{"formula": "Zr2PtZn", "sg": "P4mm, #99", "xc": "MACE-MPA-0 (machine-learned potential)", "remark": "without LO-TO splitting", "highest zone-center phonon [cm-1]": 189}
{"formula": "PbGe7", "sg": "Amm2, #38", "xc": "rev-vdW-DF2", "remark": "without LO-TO splitting", "highest zone-center phonon [cm-1]": 258}
{"formula": "Sc2ZnSiO6", "sg": "P-6m2, #187", "xc": "rigid-ion Morse (force field)", "remark": "without LO-TO splitting", "highest zone-center phonon [cm-1]": 985}
{"formula": "α′-CoFe", "case": "biaxially strained by -3.6% in the (001) plane", "xc": "MEAM (force field)", "remark": "without LO-TO splitting", "highest zone-center phonon [cm-1]": 300}
{"formula": "Pt3S2Se4", "sg": "C2/m, #12", "case": "biaxially strained by -1.6% in the (001) plane", "xc": "PBE+D3(BJ)", "remark": "without LO-TO splitting", "highest zone-center phonon [cm-1]": 320}
{"formula": "wurtzite zinc(II) sulfide", "sg": "P63mc, #186", "xc": "GGA-PBEsol", "remark": "without LO-TO splitting", "highest zone-center phonon [cm-1]": 336, "lab value": "ZnS (F-43m): highest zone-centre phonon 277 cm⁻¹ (Raman scattering at room temperature)"}
{"formula": "Ba3GeSe4", "sg": "Pm-3m", "case": "on the lattice of Ba3GeS4", "xc": "MACE-MPA-0 (machine-learned potential)", "remark": "without LO-TO splitting", "highest zone-center phonon [cm-1]": 163}
{"formula": "In2CS", "sg": "R3m, #160", "xc": "GGA-PBEsol", "remark": "without LO-TO splitting", "highest zone-center phonon [cm-1]": 528}